{"compound": "Al2SnGeO6", "space_group": "R3", "method": "GGA-PBEsol", "volume [Å³ per atom]": 10}
{"compound": "SrCu2S2", "space_group": "I4/mmm", "method": "PET-OMat-S (machine-learned potential)", "volume [Å³ per atom]": 18}
{"compound": "wurtzite cadmium(II) selenide", "method": "DFT-LDA", "volume [Å³ per atom]": 28, "lab value": "volume 28.05 Å³/atom (diffraction)"}
{"compound": "BaSn2PAs", "space_group": "P4mm", "system": "at 6 GPa", "method": "r²SCAN", "volume [Å³ per atom]": 30}
{"compound": "YTaO4", "space_group": "Cmmm", "method": "SevenNet-0 (machine-learned potential)", "volume [Å³ per atom]": 14, "lab value": "YTaO4 (P2/c): volume 12.22 Å³/atom (diffraction)"}
{"compound": "TiNbSnSrO6", "space_group": "F-43m", "system": "at p = 5 GPa", "method": "GGA-PBE", "volume [Å³ per atom]": 12}
{"compound": "SnCSi2O8", "space_group": "P3m1", "system": "at p = 3 GPa", "method": "PET-OMat-S (machine-learned potential)", "volume [Å³ per atom]": 17}
{"compound": "Sr3FeSi5O14", "space_group": "P1", "method": "PBE+U", "volume [Å³ per atom]": 13}